formula; symmetry; case; experiment; theory; remark; result
Rb2MgSiTe2Se2; P-42_1m, tetragonal; -; -; HSE06; -; calculated band gap 2.69 eV
Li15CuAl16O32; R-3m; -; -; HSE06; -; volume per atom 8.1 A^3/atom
Sr5Sn2P6; Pbam; (221) surface; -; r²SCAN; may be polar; surface energy γ 0.73 J/m^2
Zr3B4C; R-3m; (01-18) surface; -; r²SCAN; -; surface energy γ 2.49 J/m^2
Sn(CO3)2; P2_1/c, monoclinic; -; -; r²SCAN; -; bulk modulus 44 GPa
Y2CdSe4; Pnma, orthorhombic; -; -; r2SCAN+rVV10; -; "rigidity modulus 23 GPa; elastic modulus (E) 60 GPa"
Ni3ZnGa2; P6/mmm; (0001) surface, another cut, no spin; -; r²SCAN; -; surface energy γ 1.79 J/m^2
BiCoS; P213; (211) surface, no spin; -; r2SCAN+rVV10; may be polar; surface energy γ 1.12 J/m^2
YBiO4; I41/amd; -; -; r²SCAN; -; "ρ_calc 6.43 g/cm3; energy relative to competing phases 196 meV atom⁻¹; cohesive energy 4.95 eV/atom"
LaPd6ThSe4S4; P2/m, monoclinic; (12-1) surface plane; -; RPBE; -; RPBE Ead(CO) -0.90 eV
Si12C11; C222, orthorhombic; -; -; r²SCAN; -; r2SCAN high-frequency relative permittivity 7.07
Na2Sc2SnS6; C2/m, monoclinic; -; -; HSE06; -; "calculated minimum direct band gap 2.58 eV; calculated band gap including spin-orbit coupling 2.14 eV"
CsFe4Al7O17; P6_3/mmc, hexagonal; -; -; r2SCAN+U; -; "maximum on-site magnetic moment 3.84 Bohr magnetons; μ0M 0.00 T; ferromagnetic stabilization energy relative to the lowest competing magnetic order -70 meV per magnetic atom"
4H-InAs; -; (11-20) surface plane; InAs (F-43m): surface energy 0.43 J/m² (single crystal, (110) face, indentation); r2SCAN+rVV10; -; surface energy γ 0.66 J/m^2
K2LiVO4; C2/m, monoclinic; -; -; r²SCAN; -; "ρ_calc 2.77 g/cm3; energy relative to competing phases -13 meV atom⁻¹; cohesive energy 4.86 eV/atom"
Na2ZnZrSe4; Cm, monoclinic; -; -; r2SCAN+rVV10; -; formation enthalpy -1.29 eV/atom
Pd5Au4In; Cmmm, orthorhombic; (010) surface plane; -; r²SCAN; -; E_vac − EF 5.23 eV
CaZn3O4; Pmn2_1, orthorhombic; -; -; the study of doping limits (r2SCAN, against HSE06's band edges); -; "p-type Fermi-level pinning energy above the valence-band maximum 0.37 eV; n-type pinning energy below the CBM -1.08 eV"
ScNbFeAl3; P-3m1, trigonal; (10-11) surface plane; -; r²SCAN; -; E_vac − EF 3.95 eV
CsK3AcBi3S8; R-3m, rhombohedral; -; -; r2SCAN+rVV10; -; bulk modulus 42 GPa
Ti2Fe4GeSi; P4/mmm; -; -; PBEsol; -; "rigidity modulus 149 GPa; elastic modulus (E) 371 GPa"
Y3SiN4F; I4/mcm, tetragonal; (100) surface plane; -; r²SCAN; -; surface energy γ 1.73 J/m^2
Pb2HfO6; P4_2/mnm, tetragonal; -; -; HSE06; -; "calculated minimum direct band gap 2.10 eV; calculated band gap including spin-orbit coupling 2.14 eV"
Ti2CrC3; P63/mmc; -; -; r²SCAN; -; net magnetization 0.00 Bohr magnetons per atom
KPt3In; P63/mmc; -; -; r²SCAN; -; formation enthalpy -0.19 eV/atom
ZnHf6N3; P2_1/m, monoclinic; -; -; r²SCAN; -; "rigidity modulus 94 GPa; elastic modulus (E) 237 GPa"
Ru2Pt; R-3m, rhombohedral; (0001) surface plane; -; r²SCAN; on (0001), next to Pt; "dissociative adsorption barrier of gas-phase H2O (r2SCAN) 0.96 eV; r2SCAN activation energy for dissociation of adsorbed H2O 1.20 eV; r2SCAN saddle-point energy for H2O dissociation 0.96 eV; adsorption energy ΔE_ads of H2O dissociated into neighboring fragments, calculated with r2SCAN 0.73 eV"
MgMo2O7; Pa-3, cubic; -; MgMo2O7 (P21/c): volume 15.68 Å³/atom (diffraction); r²SCAN; -; volume per atom 17.9 A^3/atom
MgHf16Ni31Al16; I-43m, cubic; -; -; r²SCAN; -; formation enthalpy -0.61 eV/atom
Nb4CoGa; P4/nbm, tetragonal; -; -; r²SCAN; -; bulk modulus 181 GPa
Y2ReIr3; R-3m, rhombohedral; -; -; RPA on RPBE's orbitals, for r2SCAN's lowest face; -; surface formation energy calculated within the random-phase approximation (RPA) 2.38 J/m^2
TlScZr2Se6; P-31m, trigonal; -; -; r²SCAN; -; formation enthalpy -1.53 eV/atom